Computed values

[HSE06] Ga2BiSbO8 [Immm]: calculated smallest valence-to-conduction band gap at the same k-point = 1.559 eV
[MACE-MPA-0+D3(BJ) (machine-learned potential)] bismuth trifluoride [#63]: V/N = 13.7 Å³ per atom; vs experiment: BiF3 (Fm-3m): volume = 12.10 Å³/atom (295 K, diffraction)
[r2SCAN] SnPdAg [#216]: density of states N(E) averaged over approximately E_F ± 0.2 eV = 0.417 states/eV per atom, average v_F = 10.63 10⁵ m/s, G_H = 7.47 GPa, Young's modulus E in the Hill approximation = 21.87 GPa, C11 = 110.8 GPa, C12 = 94.39 GPa
[HSE06] rubidium lithium molybdate [#159], cell parameters taken from RbLiCrO4: calculated energy gap = 6.21 eV
[DD-RSH-CAM] PdRb2H6 [#225]: calculated energy gap = 6.31 eV
[M06-2X] PtSn2S6 [#164]: calculated energy gap = 4.05 eV
[WC] Re3Ta5 [#123]: density of states N(E) averaged over approximately E_F ± 0.2 eV = 0.330 states/eV per atom
[PBEsol] ordered MgSn0.5Si0.5N2 [#121]: V/N = 12.1 Å³ per atom
[revTPSS] L10 iron platinum, +1.5% shear deformation between [110] and [001]: density of states N(E) averaged over approximately E_F ± 0.2 eV = 0.618 states/eV per atom, average v_F = 5.295 10⁵ m/s, spin polarization near the Fermi level = -39.02 %, maximum site-projected spin moment = 2.920 Bohr magnetons, E(ε) − E(0) = 1.242 meV per atom, shear component of the stress tensor = 1.956 GPa; vs experiment: FePt (P4/mmm): ordered moment = 2.8 μB (for Fe, by neutron diffraction, on a bulk sample)
[HSE06] CuCoAs [#129]: density of states N(E) averaged over approximately E_F ± 0.2 eV = 0.228 states/eV per atom, spin polarization near the Fermi level = 19.12 %, maximum site-projected spin moment = 1.798 Bohr magnetons
[PBEsol] scheelite-type potassium pertechnetate, +1.6% biaxial (001) strain at constant perpendicular cell length: static relative permittivity = 6.1
[MACE-MPA-0 (machine-learned potential)] GaNb3N [#63], +1.6% biaxial (001) strain at constant perpendicular cell length: E(ε) − E(0) = 9.590 meV per atom, average in-plane normal stress (+ tensile, − compressive) = 6.203 GPa
[LDA] C5FeO5 [#15], ε_biax = +1% in the (001) plane (remark: doubtful): harmonic average of the effective mass of holes over crystal directions = 6.789 mₑ
[MACE-MPA-0 (machine-learned potential)] As5P, two-dimensional structure, under an in-plane biaxial strain of +0.75%: min. optical phonon freq. at Γ (imag. as negative) = 24.79 cm⁻¹
[r2SCAN+rVV10] SnCuS3 [#11]: density of states N(E) averaged over approximately E_F ± 0.2 eV = 0.307 states/eV per atom
[mBEEF] PbMgLi2S4 [#82] (remark: doubtful): m_e* = 0.61 mₑ